{"compound": "Cu₂Au₈Sn", "space_group": "Cmmm", "method": "r2SCAN", "formation energy per atom [eV/atom]": 0.02}
{"compound": "NaCuIn₂Te₄", "space_group": "I4̄", "method": "r2SCAN+rVV10", "formation energy per atom [eV/atom]": -0.48}
{"compound": "Heusler Ni2HfAl", "space_group": "Fm-3m", "method": "r2SCAN", "formation energy per atom [eV/atom]": -0.64, "observed": "formation enthalpy = -232.8 kJ/mol, or -0.6032 eV/atom (high-temperature direct synthesis calorimetry)"}
{"compound": "Sn₇Cl₂F₁₂", "space_group": "P6̄", "method": "r2SCAN", "formation energy per atom [eV/atom]": -2.17}
{"compound": "cubic inverse Heusler Mn2RhSn", "space_group": "F-43m", "method": "r2SCAN", "formation energy per atom [eV/atom]": -0.32}
{"compound": "HfTiPd", "space_group": "P4/nmm", "method": "r2SCAN", "formation energy per atom [eV/atom]": -0.47}
{"compound": "VPtGa", "space_group": "Cmmm", "method": "r2SCAN", "formation energy per atom [eV/atom]": -0.57}
{"compound": "InSb₃", "space_group": "P4/nmm", "method": "r2SCAN+rVV10", "formation energy per atom [eV/atom]": -0.03}
{"compound": "Ta₄Ru", "space_group": "I4/m", "method": "r2SCAN", "formation energy per atom [eV/atom]": -0.26}
{"compound": "Li₃AmTe₃", "space_group": "R3̄", "method": "r2SCAN+rVV10", "formation energy per atom [eV/atom]": -1.21}
{"compound": "Ta₄Ga₂CN", "space_group": "P3̄m1", "method": "r2SCAN", "formation energy per atom [eV/atom]": -0.62}
{"compound": "Rb₂K₂OCl₂", "space_group": "I4/mmm", "method": "r2SCAN+rVV10", "formation energy per atom [eV/atom]": -1.80}